Simulation summary

Q: What does DFT (PBE) give for CdP2Si (P-4m2, no. 115) (at 2 GPa)?
A: The volume is 21 A^3/atom.

Task: estimate the DFT (PBEsol) result for GeO8Si2Zr (Cmm2, no. 35).
Answer: volume 9 A^3/atom

Task: estimate the r2SCAN meta-GGA result for C2MoTa (P-3m1, no. 164).
Answer: volume 11 A^3/atom

Q: What does DFT (PBE) give for As2In3P (P3m1, no. 156)?
A: The volume is 29 A^3/atom.

Q: What does PBE+D3 give for Ga2SeTe (R3m, no. 160)?
A: The volume is 28 A^3/atom.

Q: What does DFT (PBEsol) give for Mo5W3 (Cmm2, no. 35) (+1.2% uniaxial strain along [100])?
A: The volume is 16 A^3/atom.

Task: estimate the SevenNet-l3i5 (machine-learned potential) result for Be4GaRe (F-43m, no. 216) (+2% uniaxial strain along [111]).
Answer: volume 10 A^3/atom

Task: estimate the DFT (PBEsol) result for MgO2Zn (P-6m2, no. 187) (-0.75% biaxial strain in the (10-10) plane).
Answer: volume 11 A^3/atom

Q: What does SevenNet-l3i5 (machine-learned potential) give for HgS2Zn (Cm, no. 8) (+1.5% biaxial strain in the (010) plane)?
A: The volume is 24 A^3/atom.

Q: What does Vashishta (force field) give for cubic InP (F-43m, no. 216) (-0.5% uniaxial strain along [110])?
A: The volume is 25 A^3/atom.
In the lab, unstrained InP (F-43m) shows a volume of 25.41 Å³/atom (diffraction).

Q: What does PET-OMat-S (machine-learned potential) give for Ag2HfO6W (C2, no. 5)?
A: The volume is 17 A^3/atom.

Q: What does DFT (PBEsol) give for TiCoNiAl (Pmmm)?
A: The volume is 12 A^3/atom.

Task: estimate the DFT (PBE) result for Ag2In (P63/mmc) (at 6 GPa).
Answer: volume 18 A^3/atom

Task: estimate the SevenNet-l3i5 (machine-learned potential) result for FeNiP2I2 (Pm) (at 6 GPa).
Answer: volume 17 A^3/atom

Task: estimate the DFT (PBEsol) result for CsTiOSe (Pmm2).
Answer: volume 26 A^3/atom

Q: What does DFT (PBEsol) give for MoN (P63/mmc, no. 194)?
A: The volume is 10 A^3/atom.
Experimentally, MoN (P63mc) has a volume of 10.01 Å³/atom (diffraction).

Q: What does SevenNet-0 (machine-learned potential) give for MnS (R-3m, no. 166)?
A: The volume is 17 A^3/atom.
Experiment gives MnS (F-43m) a volume of 21.95 Å³/atom (diffraction).

Q: What does PW91 give for HfO8TiZr2 (C222, no. 21) (+2.4% biaxial strain in the (001) plane)?
A: The volume is 14 A^3/atom.

Q: What does DFT-LDA give for AlCuMo3Nb3 (Pmm2, no. 25)?
A: The volume is 15 A^3/atom.

Task: estimate the GFN1-xTB (tight binding) result for SiSn (Cm, no. 8) (+1% biaxial strain in the (001) plane).
Answer: volume 27 A^3/atom

Q: What does PBE+D3 give for AsGaIn2N2 (P3m1, no. 156) (remark: doubtful: the cell isn't fully relaxed)?
A: The volume is 18 A^3/atom.

Task: estimate the DFT (PBEsol) result for matlockite-type BaFI (P4/nmm).
Answer: volume 28 A^3/atom
Measurements on it find a volume of 28.74 Å³/atom (diffraction).

Task: estimate the EAM (force field) result for TaTi (Cmmm, no. 65) (-1.6% uniaxial strain along [100]).
Answer: volume 18 A^3/atom

Task: estimate the DFT (PBEsol) result for Hf3Ta (Pmm2, no. 25).
Answer: volume 20 A^3/atom

Task: estimate the DFT (PBEsol) result for C2SiTa (P63mc, no. 186).
Answer: volume 12 A^3/atom

Task: estimate the DFT (PBEsol) result for ScPb2NbO6 (Pmm2).
Answer: volume 14 A^3/atom

Task: estimate the PBE+D3(BJ) result for As4I4SSe3 (Pm, no. 6).
Answer: volume 28 A^3/atom

Q: What does PET-OMAD-S (machine-learned potential) give for Hf3N5Zr2 (Immm, no. 71) (-4.5% uniaxial strain along [010])?
A: The volume is 11 A^3/atom.

Task: estimate the PET-OMat-S (machine-learned potential) result for Hg2O (Pn-3m).
Answer: volume 25 A^3/atom

Task: estimate the GFN1-xTB (tight binding) result for S3Se5W4 (P3m1, no. 156) (+2% biaxial strain in the (0001) plane).
Answer: volume 19 A^3/atom

Q: What does SevenNet-l3i5 (machine-learned potential) give for Mg2N4SiSn (C2, no. 5) (+3.6% biaxial strain in the (001) plane)?
A: The volume is 13 A^3/atom.

Task: estimate the rev-vdW-DF2 result for Ge4SSe3 (Pm, no. 6) (at 3 GPa).
Answer: volume 21 A^3/atom